Simulation summary

21R-silicon carbide (+1% biaxial strain in the (0001) plane) was studied in PET-MAD-S 1.6 (machine-learned potential), where its atomic volume equals 10.5 Å³ per atom. In experiments on unstrained SiC (P3m1), the volume is 10.35 Å³/atom (diffraction).

Within PBE, ordered In0.75Ga0.25Te0.875S0.125 [Amm2] (at 1 GPa) is found to have an atomic volume of 30.3 Å³ per atom.

Co2Fe5 [Fmmm] (-2.4% biaxial strain in the (001) plane) was studied in EAM (force field), where its atomic volume equals 11.2 Å³ per atom.

Within PBEsol, BiAgSeTe [R3m] is found to have an atomic volume of 31.8 Å³ per atom.

HfSiO4 (hafnium silicate) [R-3m] (at 8 GPa) was studied in PET-OMAD-S (machine-learned potential), where its atomic volume equals 20.7 Å³ per atom. In the lab, HfSiO4 (I41/amd) at ambient pressure shows a volume of 10.73 Å³/atom (diffraction).

Within LDA, RuCuAl4 [Cmmm] is found to have an atomic volume of 13.6 Å³ per atom.

VTiTaHfSi8 [Cm] (-1% uniaxial strain along [010]) was studied in MACE-MPA-0 (machine-learned potential), where its atomic volume equals 14.5 Å³ per atom.

Ge5C3 [P-43m] was studied in PET-MAD-S 1.6 (machine-learned potential), where its atomic volume equals 14.4 Å³ per atom.

rocksalt titanium carbide [Fm-3m] (at 2.5 GPa) was studied in PBEsol, where its atomic volume equals 9.8 Å³ per atom. As measured, TiC (Fm-3m) at ambient pressure has a volume of 10.13 Å³/atom (diffraction).

ordered VW0.5Mo0.5S4 [P-6m2] was studied in rev-vdW-DF2, where its atomic volume equals 17.5 Å³ per atom.

Within PBEsol, ordered In0.75Al0.25As [R3m] is found to have an atomic volume of 26.8 Å³ per atom.

Within PBE, In4ZnSiN6 [Cm] is found to have an atomic volume of 14.0 Å³ per atom.

Pt3IrGe2Si2 [Pm] was studied in MACE-MPA-0 (machine-learned potential), where its atomic volume equals 15.8 Å³ per atom.

Tl4Pt [Im-3m] (at 3 GPa) was studied in r2SCAN, where its atomic volume equals 27.4 Å³ per atom.

SnHgSTe [Amm2] was studied in LDA, where its atomic volume equals 24.4 Å³ per atom.

Within PBEsol, Ga2InSb3 [Cm] is found to have an atomic volume of 30.6 Å³ per atom.

ScYAl2O6 [P3m1] was studied in MACE-MPA-0 (machine-learned potential), where its atomic volume equals 10.9 Å³ per atom.

ordered W0.5Mo0.5Se1.75Te0.25 [Pm] (-2% biaxial strain in the (001) plane) was studied in PBE+D3(BJ), where its atomic volume equals 19.7 Å³ per atom.

HgK4CS [R3m] (+1% biaxial strain in the (0001) plane) was studied in PBEsol, where its atomic volume equals 30.3 Å³ per atom.

Within SevenNet-l3i5 (machine-learned potential), SnGe13 [Cm] (-1% biaxial strain in the (010) plane) is found to have an atomic volume of 24.2 Å³ per atom.

Mo2HfN3 [C2/m] (C2/m order with 33% unlike pairs) was studied in PET-MAD-S 1.6 (machine-learned potential), where its atomic volume equals 10.7 Å³ per atom.

Within PBE+U, NiCuRb2F6 [Fm-3m] is found to have an atomic volume of 14.2 Å³ per atom.

Within PBE, WBaF6 [Fm-3m] is found to have an atomic volume of 24.2 Å³ per atom.

Within r2SCAN+D3(BJ), W3MoSe2Te6 [Pm] (-3% biaxial strain in the (001) plane) is found to have an atomic volume of 23.7 Å³ per atom.